compound & space group & case & method & computed band-gap energy [eV] & measured \\
\hline
gallium tantalate (GaTaO$_{4}$) & F$\bar{4}$3m & using the GaVO$_{4}$ cell parameters & r2SCANh+SOC & 6.45 & unstrained GaTaO4 (P2/c): band gap = 4.61 eV (powder, diffuse reflectance) \\
Ga$_{3}$AlP$_{4}$ & P$\bar{4}$m2 & (001)-plane biaxial strain: +1.5%, cell clamped out of plane & DD-r2SCANH & 2.22 & - \\